First-principles data

ZrSn2Se4Te2 (P3m1)
functional: HSE06+D3(BJ)
calculated electronic band gap: 0.00 eV

Rb$_{5}$HBr$_{3}$F (Cm)
functional: HSE
calculated electronic band gap: 4.19 eV

CuGa3P2Se2 (P-4m2)
functional: r²SCAN
calculated electronic band gap: 0.85 eV

AuAlS$_{2}$ (R$\bar{3}$m)
functional: DD-r2SCANH
calculated electronic band gap: 2.73 eV

KLiMgSe$_{2}$ (I$\bar{4}$m2)
functional: GW (G0W0 from HSE06)
calculated electronic band gap: 4.36 eV

TaPt (Pmma)
functional: HISS
calculated electronic band gap: 0.00 eV
expt.: TaPt (phase not stated): band gap = 0 eV (a metal, no gap)

ZrSe$_{2}$I$_{2}$ (C2/m)
functional: DD-r2SCANH
calculated electronic band gap: 2.35 eV

B19 TiPt, -2% (001) biaxial strain
functional: r2SCAN+SOC
calculated electronic band gap: 0.00 eV

Ti2Cu3 (C2/m), on the lattice of Ti2Pd3
functional: HSE
remark: doubtful: it relaxed to a cell whose proportions differ from the given one's by over 8%
calculated electronic band gap: 0.00 eV

Ti3Mo3Al2 (Pmm2)
functional: LDA
calculated electronic band gap: 0.00 eV

Ta$_{2}$O$_{5}$ (Pmmn), -1% (001) biaxial strain
functional: TM
calculated electronic band gap: 2.73 eV
expt.: unstrained Ta2O5 (Amm2): band gap = 4.0 eV (powder, diffuse reflectance)

ZrNi$_{6}$Si$_{4}$ (P$\bar{6}$m2)
functional: HSE12s
calculated electronic band gap: 0.00 eV

MgVO3 (Cmcm), -2% uniaxial strain along [001]
functional: rSCAN
calculated electronic band gap: 1.78 eV

LaNiCuGa (R3m), +3% axial strain in the [1$\bar{1}$00] direction
functional: MS1
calculated electronic band gap: 0.00 eV

ZnTl$_{2}$GeS$_{4}$ (I$\bar{4}$2m), at the lattice parameters of Tl$_{2}$CdGeS$_{4}$
functional: GW (G0W0 from HSE06)
calculated electronic band gap: 2.04 eV

Pb2Sn2SSe3 (Pmm2), -0.75% uniaxial strain along [010]
functional: GGA-PBEsol
calculated electronic band gap: 0.00 eV